At the HSE06 level, ordered Zr$_{0.75}$Ti$_{0.25}$Si in #6 shows a volume of 17 Å³ per atom.

According to rev-vdW-DF2, Cs$_2$LiGaCl$_6$ in #225 (pressurized to 1 GPa) has a volume of 25 Å³ per atom.

When unstrained Bi3S3O2 (I4/mmm) is measured, the volume is 20.31 Å³/atom (diffraction). At the PET-OMAD-S+D3(BJ) (machine-learned potential) level, Bi$_3$S$_3$O$_2$ in #139 (-3% strain applied along the [100] axis) shows a volume of 19 Å³ per atom.

According to r²SCAN, NbS in #187 has a density of states within about 0.2 eV of the Fermi level of 0.606 states/eV per atom, a mean Fermi velocity of 5.712 10⁵ m/s, a Drude plasma energy (mean over directions) of 6.125 eV, a Drude plasma energy (in the basal plane) of 5.525 eV, a Drude plasma energy (along c) of 7.177 eV and a resistivity times mean free path, ρλ (mean over directions) of 8.089 10⁻¹⁶ Ω m².

At the PBEsol level, Nb$_4$InAlC$_2$ in #187 shows a bulk modulus of 180 GPa.

According to MACE-MPA-0 (machine-learned potential), Ca$_2$ZnSSe$_2$ in #36 has a shear modulus (Hill average) of 13.51 GPa, a Young's modulus (Hill average) of 36.58 GPa, a Poisson's ratio (Hill average) of 0.354, a longitudinal speed of sound in a polycrystal of 4.264 km/s, a transverse speed of sound in a polycrystal of 2.027 km/s and an elastic Debye temperature of 222.9 K.

According to SevenNet-l3i5 (machine-learned potential), Rb$_2$PtO$_2$ in #71 has a bulk modulus of 45 GPa.

At the r²SCAN level, Na$_2$TlInCl$_4$ in #10 shows a volume of 27 Å³ per atom.

According to PBEsol, GaGe$_2$P in #122 has a lowest optical phonon at the zone centre (negative if imaginary) of 71.95 cm⁻¹, a mean lattice thermal conductivity at 300 K of 23.17 W/(m K), a lattice thermal conductivity across the c axis at 300 K of 24.06 W/(m K), a lattice thermal conductivity along the c axis at 300 K of 21.38 W/(m K) and a mean lattice thermal conductivity at 300 K with a single isotope of each element of 24.60 W/(m K).

At the r²SCAN level, Ti$_4$IrAu in #123 (remark: without LO-TO splitting) shows a top optical phonon of 343 cm⁻¹.

According to MACE-MPA-0 (machine-learned potential), HfNi$_6$Al in #187 has an elastic constant C44 of 53.54 GPa, a Poisson's ratio (Hill average) of 0.333, a longitudinal speed of sound in a polycrystal of 5.128 km/s, a transverse speed of sound in a polycrystal of 2.566 km/s and an elastic Debye temperature of 372.6 K.

At the HSE06 level, AgHg$_2$InSe$_3$S in #8 shows a volume of 28 Å³ per atom.

At the r²SCAN level, Sr₆AuN (strontium gold nitride) in C2/m shows a lowest optical phonon at the zone centre (negative if imaginary) of 51.41 cm⁻¹.

At the HISS+SOC level, ordered InP$_{0.2}$As$_{0.8}$ in #44 shows a volume of 27 Å³ per atom.

According to HSE06, TiNb$_5$W$_2$Al$_4$ in #107 has a density of states within about 0.4 eV of the Fermi level of 0.528 states/eV per atom.

At the PBEsol level, Eu$_2$Fe$_4$AsP$_3$ in #38 (remark: without LO-TO splitting) shows a top optical phonon of 423 cm⁻¹.